CuScW2O8 [P2] was studied in SevenNet-0 (machine-learned potential), where its bulk elastic modulus equals 124 GPa. Within r2SCAN meta-GGA, CaPd2As2 [I4/mmm] (-3% biaxial strain in the (001) plane) is found to have a density of states N(E) averaged over approximately EF ± 0.2 eV of 0.407 states/eV per atom and a ⟨σ∥⟩ (tension positive) of -3.782 GPa. MnCoSn₂ [Fm3̄m] (-0.8% biaxial strain in the (111) plane) was studied in DFT (PBEsol) (remark: not the ground state), where its density of states N(E) averaged over approximately EF ± 0.2 eV equals 1.266 states/eV per atom, its average electron speed at the Fermi level equals 2.315 10⁵ m/s, its degree of spin polarisation around EF equals -59.59 %, its highest spin moment of any atom equals 2.723 μ_B and its ⟨σ∥⟩ (tension positive) equals 2.131 GPa. Within DFT (PBE), Pb₂SnTiO₆ [Amm2] (remark: doubtful) is found to have a harmonic mean of the directional hole effective masses of 0.705 m₀. TiCoNiSi₆ [I4mm] was studied in DFT (PBE) (remark: doubtful: the k-mesh, or the interpolation on it, may be too coarse), where its density of states N(E) averaged over approximately EF ± 0.2 eV equals 0.351 states/eV per atom. Sn₄SSe₂Te [Pmmm] was studied in r2SCAN meta-GGA, where its theoretical band gap equals 0.00 eV. Within DFT (PBE), ThCr2Si2-type PrCo₂Si₂ [I4/mmm] (+0.8% biaxial strain in the (001) plane) (remark: doubtful: the reference from which the result counts may be unsound) is found to have a lattice strain Δd/d0 of the (001) planes of -3.331 %. ScAlO3 [R3c] (+3.6% uniaxial strain along [11-20]) was studied in DFT (PBE), where its strain averaged over the two transverse directions equals -1.020 %. Within rVV10, TaWS4 [P-6m2] is found to have a bulk elastic modulus of 58 GPa. Within DFT (PBE), MnFeNiO₄ [Imma] (remark: doubtful: the average over energy may be far from the value at the Fermi level itself, and can even change the other way) is found to have a degree of spin polarisation around EF of 79.92 %. Sn2Si4CGe5 [P3m1] was studied in r2SCAN meta-GGA, where its density of states N(E) averaged over approximately EF ± 0.4 eV equals 0.103 states/eV per atom. Within r2SCAN meta-GGA, AgCu₅Sn₂ [Pmm2] (+1.6% biaxial strain in the (001) plane) is found to have a density of states N(E) averaged over approximately EF ± 0.2 eV of 0.239 states/eV per atom and a ⟨σ∥⟩ (tension positive) of 2.385 GPa. Within rSCAN, NiMoAl₁₀ [P312] (-1.5% biaxial strain in the (0001) plane, other dimensions held) is found to have a density of states N(E) averaged over approximately EF ± 0.4 eV of 0.466 states/eV per atom. Within DFT (PBEsol), Na6MnCl8 [Fm-3m] (-3% uniaxial strain along [110]) is found to have an atomic volume of 22.8 Å³ per atom. In experiments on unstrained Na6MnCl8 (Fm-3m), the volume is 23.59 Å³/atom (diffraction). GaY2BN4 [P3m1] was studied in SCAN, where its electron band mass equals 0.21 m₀. Within AM05, WSe₃ [Pm3̄m] is found to have a bulk elastic modulus of 83 GPa. A sheet of GeSb₂Te₄ was studied in HSE06@PBE (remark: doubtful), where its ionization potential equals 4.62 eV. Within MACE-MPA-0 (machine-learned potential), Tl₂OsCl₃Br₃ [Fmm2] (remark: without LO-TO splitting) is found to have a maximum zone-center phonon frequency (no LO-TO splitting) of 302 cm^-1. Within DFT-LDA, WSn₂S₃Se₃ [P3m1] is found to have a density of states N(E) averaged over approximately EF ± 0.2 eV of 0.213 states/eV per atom. Pb₆SeS₅ [C2/m] was studied in DFT-LDA, where its atomic volume equals 24.9 Å³ per atom. Within PET-OMAD-S (machine-learned potential), Rb₂Mg₈YLuSb₈ [C2/m] (+2% biaxial strain in the (001) plane, other dimensions held) is found to have an energy difference ΔE with respect to the unstrained lattice of 6.487 meV/atom and a ⟨σ∥⟩ (tension positive) of 1.720 GPa. Within PET-OMat-S (machine-learned potential), CuMgSe₂ [R3m] (+1% uniaxial strain along [0001]) is found to have an atomic volume of 23.8 Å³ per atom. B₃N₂As [P6̄m2] was studied in LAK (remark: doubtful: it includes the strain energy of another functional's geometry), where its formation energy equals 0.42 eV atom⁻¹. Within PBEsol0, AlInGa₂S₆ [R3] is found to have a theoretical minimum vertical band gap of 2.999 eV.